Computed values

Crystal, Symmetry, System, experiment, Theory, Result
Al₈N₅P₃, #156, -, -, PBE, ρ 2.828 g/cm³; mean NN distance 2.018 Å; unit-cell parameter a 3.395 Å; lattice constant c 22.28 Å; average distance from the Al site to its first coordination shell 2.070 Å
MgPb₃Se₄, #166, -, -, LAK, calculated band gap 1.02 eV
Nb₃HfN₄, #25, (010) in-plane biaxial strain of +0.75%, -, PBEsol, unit-cell parameter a 3.013 Å; b lattice parameter 5.460 Å; lattice constant c 5.227 Å; ρ 9.910 g/cm³; mean NN distance 2.200 Å; shortest bond length from N to its first coordination sphere 2.186 Å
GaInScN₃, #12, -, -, PBE, mh* (harmonic average over directions) 0.554 m_e; GH 90.50 GPa; Young's modulus (Voigt–Reuss–Hill average) 233.1 GPa; largest normal-mode wavenumber at the simulation cell's Brillouin-zone center 594.7 cm^-1; energy per atom referenced to the Imm2 atomic arrangement -6.471 meV per atom
NbCrPbCaO₆, #216, keeping the SrPbCrNbO₆ lattice, -, r2SCAN, largest single-site spin moment (m_max) 2.731 μ_B
Ti₂HfBa₃O₉, #25, -, -, r2SCAN, unit-cell parameter a 4.061 Å; b lattice parameter 12.07 Å; lattice constant c 4.132 Å; ρ 6.806 g/cm³; mean NN distance 2.124 Å; shortest bond length from Hf to its first coordination sphere 2.030 Å
TiZrBa₂O₆, #123, P = 8 GPa, "TiZrBa2O6 (alloy, Pm-3m) at ambient pressure: band gap = 3.3 eV (diffuse reflectance)", HSE06, calculated band gap 3.79 eV
Pt₃GeSi, #63, -, -, r2SCAN, E_f -0.54 eV/atom
BaHF, #216, -, -, LAK, electron band mass 1.45 m_e
AgCr₂Te₄, #227, "+1% biaxial strain in (001), no Poisson relaxation", -, PBEsol, mean NN distance 2.701 Å; shortest bond length from Te to its first coordination sphere 2.700 Å; largest Te–ligand distance in the first coordination shell 2.705 Å
HgBaTe₂, #166, -, -, GW (G0W0@PBEsol), calculated lowest direct band-gap energy E_dir 0.672 eV
Mn₂Sb₂O₅, #164, P = 1.5 GPa, -, rev-vdW-DF2, largest single-site spin moment (m_max) 4.388 μ_B